Computed values

Q: What does MACE-MPA-0 (machine-learned potential) give for ScCuCr2S4 [P4/mmm]?
A: The cell volume per atom is 17 Å³ per atom.

Experiment gives BaTiO3 (R3m) a volume of 12.84 Å³/atom (diffraction).
Task: estimate the PBEsol result for BaTiO$_{3}$ [Pm].
Answer: cell volume per atom 13 Å³ per atom